TiMoSi4 (Cmme, #67) was studied in DFT (LDA) (remark: doubtful), where its density of states within about 0.4 eV of the Fermi level equals 0.358 states/eV per atom. ordered Cd0.25Zn0.75O (Amm2, #38) was studied in GLLB-SC, where its calculated smallest direct gap equals 1.522 eV. Measurements on Cd0.25Zn0.75O (alloy, P63mc) find a band gap of 2.46 eV (film, near-band-edge luminescence). Within DFT (PBE), Sr3MgPtO6 (R-3c, #167) (under uniaxial strain of -0.8% in the [1-100] direction) (remark: doubtful) is found to have an electron effective mass of 5.49 m_e. La2TiRuO6 (P4/mmm, #123) was studied in DFT (PBEsol), where its lowest optical phonon at the zone centre (negative if imaginary) equals -208.2 cm⁻¹. Mg2HgSeTe2 (I-4m2, #119) ((001) biaxial strain, ε = +1.2%) was studied in DFT (PBEsol), where its strain normal to the (001) plane equals -1.975 %. La2NiTiO6 (P4/mmm, #123) was studied in MACE-MPA-0 (machine-learned potential), where its volume equals 12.2 Å³/atom. Within DFT (LDA), PbSb2O6-type nickel(II) antimonate is found to have a formation energy of -1.19 eV/atom. Within PW91, gamma-titanium monoaluminide (P4/mmm, #123) is found to have a lowest optical phonon at the zone centre (negative if imaginary) of 260.1 cm⁻¹.